DFT results

r²SCAN+rVV10 predicts that CoCuSn4 (P4/mmm, #123) has a density of states within about 0.4 eV of the Fermi level of 0.410 states/eV per atom.
r2SCAN gives Mn2Ga3 (P4/m, #83) a lattice constant a of 6.100 Å and a lattice constant c of 3.829 Å.
HSE06 gives the (101) surface of La2Cu2Ga (P4/mbm) (5.2 Å film) (remark: doubtful: it includes the strain energy of another functional's geometry) a surface energy of 0.91 J/m².
MS2 gives the (11-20) surface of CdS (R3m) (8.2 Å film) (remark: doubtful: it includes the strain energy of another functional's geometry) a surface energy of 0.39 J/m².
HLE17 gives a film with its surfaces parallel to the (110) planes of RhPt4 (approximately 9 Å thick, {210} in cubic notation, with cobalt replacing the outermost platinum) a density of states within about 0.2 eV of the Fermi level of 0.998 states/eV per atom, a spin polarisation near the Fermi level of -38.01 % and a largest spin moment on one atom of 2.171 μB.
r2SCAN gives a C substitutional on O (C_O) (site 1 of 2) in KSrNb2O6 (Cmmm, #65) (1 in every 18 substituted) a substitution energy of 6.23 eV.
HSE12 gives the (100) facet of titanium orthosilicate (P-421m, #113) (8.7 Å slab) a calculated smallest direct gap of 4.441 eV.
PBEsol predicts that a neutral As-on-Ni antisite defect (As_Ni) (4-fold site) in La2PdNi3As4 (P-4m2, #115) (30-atom supercell, referenced to the pure elements) has a defect formation energy of 0.94 eV.
PET-OMat-S (machine-learned potential) predicts that the (010) facet of Ba2In (Pnma, #62) (5.8 Å slab) has a surface energy of 0.20 J/m².
Experimentally, AgGaSe2 (I-42d) has a volume of 24.26 Å³/atom (diffraction). HSE06 gives chalcopyrite silver gallium diselenide (I-42d, #122) a volume of 25.1 Å³ per atom.
MACE-MPA-0 (machine-learned potential) predicts that LuYO4 (Cm, #8) has a lowest optical phonon at the zone centre (negative if imaginary) of 105.3 cm⁻¹.
SevenNet-l3i5 (machine-learned potential) gives a neutral vacancy on the S sublattice (V_S) (site 6 of 6) in TaMoS3Te (Pm, #6) (24-atom supercell, referenced to the pure elements) (remark: doubtful: it includes the strain energy of another functional's geometry) a defect formation energy of 2.55 eV.